First-principles data

[r2SCAN] SrVHO2 [P4/mmm]: E_form = -2.28 eV/atom
[r2SCAN+rVV10] RbBrF [R-3m]: E_form = -1.92 eV/atom
[PBE] Ti-Ta compound TiTa2 [I4/mmm]: E_form = 0.07 eV/atom
[r2SCAN] rubidium copper fluoride (Rb2CuF6) [I4/mmm]: E_form = -2.21 eV/atom
[r2SCAN+rVV10] Ti4Ag9Ga3 [P4/mmm]: E_form = -0.20 eV/atom
[r2SCAN+rVV10] antiperovskite Ca3SbN: E_form = -1.33 eV/atom
[r2SCAN+rVV10] HgTl4I2Br4 [P4/mnc]: E_form = -0.78 eV/atom
[r2SCAN] Cu-Au-Zn compound CuAu2Zn [Fm-3m]: E_form = -0.15 eV/atom
[r2SCAN] rubidium gallium selenide (RbGaSe2) [I4/mcm]: E_form = -1.10 eV/atom
[r2SCAN+rVV10] Ba-Cu-Bi compound BaCuBi3 [Pm-3m]: E_form = -0.26 eV/atom
[r2SCAN] sodium copper hydride (NaCuH3) [I4/mcm]: E_form = -0.08 eV/atom
[PBE] half-Heusler FeTiSb: E_form = -0.36 eV/atom
[HSE06] Na-Sr-Zn-Bi compound Na2SrZnBi2 [R-3m]: E_form = -0.51 eV/atom
[r2SCAN] CaTiO3 (calcium titanate) [P4/mbm]: E_form = -3.42 eV/atom; vs expt.: CaTiO3 (Pnma): formation enthalpy -1661 kJ/mol (298 K, Kubaschewski's thermochemical tables)
[r2SCAN] cesium lithium niobium oxide (Cs2LiNbO4) [Cmc21]: E_form = -2.46 eV/atom
[PBEsol] Li-Mg-Ga compound LiMg2Ga2 [P4/m]: E_form = -0.17 eV/atom
[r2SCAN] yttrium gallium germanide (Y4GaGe3) [Pmm2]: E_form = -0.94 eV/atom
[r2SCAN] ZnLaSbO [P4/nmm]: E_form = -1.95 eV/atom
[r2SCAN] In3BO3 [P63/m]: E_form = -1.49 eV/atom
[r2SCAN+rVV10] rock-salt ytterbium monoxide: E_form = -3.27 eV/atom
[r2SCAN] Hf6CoIn2 [P-62m]: E_form = -0.25 eV/atom
[r2SCAN] CaCrO4 [I41/amd]: E_form = -2.53 eV/atom; vs expt.: formation enthalpy -1379.1 kJ/mol (single crystal, 298 K)
[PBEsol] Li6Co7Al16 [Fm-3m]: E_form = -0.39 eV/atom
[r2SCAN] KPt5C11N11 [C2]: E_form = 0.12 eV/atom